Calculated properties

an estimate of Ce³⁺'s light (r²SCAN+U ΔSCF and a learned potential's force constants) run on Ca2Si5N8 [Cc, monoclinic] finished: estimated ΔE_Stokes(Ce³⁺) = 0.42 eV, estimated FWHM of each of the two Ce³⁺ emission bands at 300 K = 261 meV
an estimate of Ce³⁺'s light (PBEsol ΔSCF and a learned potential's force constants) run on weberite-type La3TaO7 [Cmcm] finished: estimated ΔE_Stokes(Ce³⁺) = 0.57 eV, estimated FWHM of each of the two Ce³⁺ emission bands at 300 K = 318 meV
an estimate of Ce³⁺'s light (PBEsol ΔSCF and a learned potential's force constants) run on Ba2(C3O3N3)(OCN) [P-1, triclinic] finished: estimated ΔE_Stokes(Ce³⁺) = 0.34 eV, estimated FWHM of each of the two Ce³⁺ emission bands at 300 K = 237 meV
an estimate of Ce³⁺'s light (r²SCAN+U ΔSCF and a learned potential's force constants) run on pseudowollastonite (CaSiO3) [C2/c, monoclinic] finished: estimated ΔE_Stokes(Ce³⁺) = 0.29 eV, estimated FWHM of each of the two Ce³⁺ emission bands at 300 K = 214 meV
an estimate of Ce³⁺'s light (r²SCAN+U ΔSCF and a learned potential's force constants) run on Sr3Al2O6 [I4/mmm, tetragonal], site: Sr1 finished: estimated ΔE_Stokes(Ce³⁺) = 0.23 eV, estimated FWHM of each of the two Ce³⁺ emission bands at 300 K = 213 meV
an estimate of Ce³⁺'s light (r²SCAN+U ΔSCF and a learned potential's force constants) run on Ba5Ga4Se10 [Fmm2, orthorhombic] finished: estimated ΔE_Stokes(Ce³⁺) = 0.15 eV, estimated FWHM of each of the two Ce³⁺ emission bands at 300 K = 147 meV
an estimate of Ce³⁺'s light (PBEsol ΔSCF and a learned potential's force constants) run on La9Al5Se21 [R3, rhombohedral] finished: estimated ΔE_Stokes(Ce³⁺) = 0.22 eV, estimated FWHM of each of the two Ce³⁺ emission bands at 300 K = 180 meV
an estimate of Ce³⁺'s light (r²SCAN+U ΔSCF and a learned potential's force constants) run on Sr2LaSbO6 [P21/c, monoclinic] finished: estimated ΔE_Stokes(Ce³⁺) = 0.26 eV, estimated FWHM of each of the two Ce³⁺ emission bands at 300 K = 236 meV
an estimate of Ce³⁺'s light (PBEsol ΔSCF and a learned potential's force constants) run on Y2ZrO5 [P21/c] finished: estimated ΔE_Stokes(Ce³⁺) = 0.24 eV, estimated FWHM of each of the two Ce³⁺ emission bands at 300 K = 214 meV
an estimate of Ce³⁺'s light (PBEsol ΔSCF and a learned potential's force constants) run on melilite-type Sr2MgGe2O7 finished: estimated ΔE_Stokes(Ce³⁺) = 0.30 eV, estimated FWHM of each of the two Ce³⁺ emission bands at 300 K = 220 meV
an estimate of Ce³⁺'s light (r²SCAN+U ΔSCF and a learned potential's force constants) run on Lu6Ge4O17 [P2/c, monoclinic] finished: estimated ΔE_Stokes(Ce³⁺) = 0.61 eV, estimated FWHM of each of the two Ce³⁺ emission bands at 300 K = 329 meV
an estimate of Ce³⁺'s light (r²SCAN+U ΔSCF and a learned potential's force constants) run on Sr3AlO4F [I4/mcm] finished: estimated ΔE_Stokes(Ce³⁺) = 0.13 eV, estimated FWHM of each of the two Ce³⁺ emission bands at 300 K = 147 meV
an estimate of Ce³⁺'s light (r²SCAN+U ΔSCF and a learned potential's force constants) run on CaSc2O4 [Pnma] finished: estimated ΔE_Stokes(Ce³⁺) = 0.41 eV, estimated FWHM of each of the two Ce³⁺ emission bands at 300 K = 261 meV
an estimate of Ce³⁺'s light (PBEsol ΔSCF and a learned potential's force constants) run on Gd2OSe2 [Pnma, orthorhombic] finished: estimated ΔE_Stokes(Ce³⁺) = 0.32 eV, estimated FWHM of each of the two Ce³⁺ emission bands at 300 K = 220 meV
an estimate of Ce³⁺'s light (r²SCAN+U ΔSCF and a learned potential's force constants) run on BaZnSiO4 [P63, hexagonal] finished: estimated ΔE_Stokes(Ce³⁺) = 0.13 eV, estimated FWHM of each of the two Ce³⁺ emission bands at 300 K = 148 meV
an estimate of Ce³⁺'s light (r²SCAN+U ΔSCF and a learned potential's force constants) run on Rb3GdBr6 [C2] finished: estimated ΔE_Stokes(Ce³⁺) = 0.10 eV, estimated FWHM of each of the two Ce³⁺ emission bands at 300 K = 119 meV